According to r2SCAN, Sr3Ga3N5 (C2/c) has an E_form of -0.74 eV atom⁻¹.
According to linear response in r2SCAN, Ti6ON2 (Pnnm) (spin-orbit: if heavy) has an electron-phonon coupling constant λ of 0.27.
According to r2SCAN, Sm3Mg4Ga4 (Immm) has a volume of 22.4 Å³ per atom.
At the r2SCAN level, a (111) slab of Mg6Ni16Ge7 (Fm-3m) (without spin polarization) shows a surface energy σ of 1.59 J m-2.
At the OFR2 level, MnPd2Cu5 (Pbam) shows a volume of 12.5 Å³ per atom.
At the HSE06 level, fergusonite PrNbO4 (remark: 4f levels left out) shows a calculated smallest valence-to-conduction band separation at the same k-point of 5.43 eV and a calculated E_g (with SOC) of 5.39 eV.
According to r2SCAN, ZnRh2O4 (Fd-3m) has a κ_lat along the a axis at 300 K from the phonon Boltzmann equation in r2SCAN of 52.54 W/mK, a BTE-calculated b-direction phonon thermal conductivity κ_ph at 300 K in r2SCAN of 52.54 W/mK, a r2SCAN BTE lattice thermal conductivity along c at 300 K of 52.54 W/mK, a phonon mean-free-path at a normalised accumulated thermal conductivity of 0.5 at 300 K (Peierls–Boltzmann equation, r²SCAN) of 183.4 nm, a lattice contribution to the thermal conductivity at 300 K (directional average, single isotope per element, r2SCAN + BTE) of 54.74 W/mK and a four-phonon scattering rate of heat-carrying phonons normalized to their total rate at 300 K (Boltzmann equation, r2SCAN functional) of 6.4 %.
According to HSE06, TlLaO3 (P2_1/m) has a calculated electronic band gap of 2.66 eV.
At the BSE on r2SCAN level, Mg2Sn2AsP3 (C2) shows a linear dichroism in P K-edge XAS of 0.11 Mb and a BSE core-exciton binding energy of the first P K-edge peak of 0.6 eV.
At the HSE06 level, trigonal LiNbO3 (remark: without LO-TO splitting) shows a highest phonon wavenumber at q = 0 (without LO–TO splitting) of 915 cm^-1. As measured, LiNbO3 (R-3) has a highest zone-centre phonon of 738 cm⁻¹ (powder, Raman scattering).
According to r2SCAN+rVV10, Sb4Se3S3 (P2_1/m) has an E_form of -0.30 eV atom⁻¹.
According to Boltzmann equation in r2SCAN, Tl2Te3 (C2/c) has a mean fractional phonon linewidth at T = 300 K from r²SCAN Boltzmann transport calculations of 17.70 %.
According to HSE06+D3, ZnIn2GeN4 (I-42m) has a calculated smallest valence-to-conduction band separation at the same k-point of 1.69 eV, a theoretical density of 6.76 g/cm^3 and a formation energy with respect to competing phases of 50 meV atom⁻¹.
At the HSE06 level, NiAsO3 (P-31m) (temperature: 300) (remark: without scattering by spins) shows a κ_ph at 300 K along the most thermally conductive direction, from the BTE at the HSE06 level of 19.07 W/mK, an average isotopically pure lattice thermal conductivity at 300 K (BTE, HSE06) of 17.95 W/mK, an a-axis lattice thermal conductivity at 300 K (BTE, HSE06) of 19.07 W/mK, a κ_L along b at 300 K (BTE, HSE06) of 19.07 W/mK and a phonon thermal conductivity along c at 300 K from Boltzmann transport calculations with the HSE06 hybrid functional of 15.27 W/mK.
At the HSE06 level, Sr4PdO6 (R-3c) shows an a-axis lattice thermal conductivity at 300 K (BTE, HSE06) of 3.14 W/mK, a κ_L along b at 300 K (BTE, HSE06) of 3.14 W/mK, a phonon thermal conductivity along c at 300 K from Boltzmann transport calculations with the HSE06 hybrid functional of 3.93 W/mK, a phonon MFP at 50% of cumulative κ_L at 300 K from the HSE06 Boltzmann transport equation of 16.6 nm, an average isotopically pure lattice thermal conductivity at 300 K (BTE, HSE06) of 3.41 W/mK and a relative contribution of four-phonon processes to the scattering of heat-carrying modes at 300 K, from the Boltzmann transport equation with HSE06 of 6.3 %.
At the r2SCAN+rVV10 level, Sb2TeCl (R-3m) shows a largest principal value of the r2SCAN BTE lattice thermal conductivity tensor at 300 K of 2.33 W/mK and a Δκ_L/κ_L from natural to isotopically pure composition (r2SCAN+vdW, 300 K) of 0.52 %.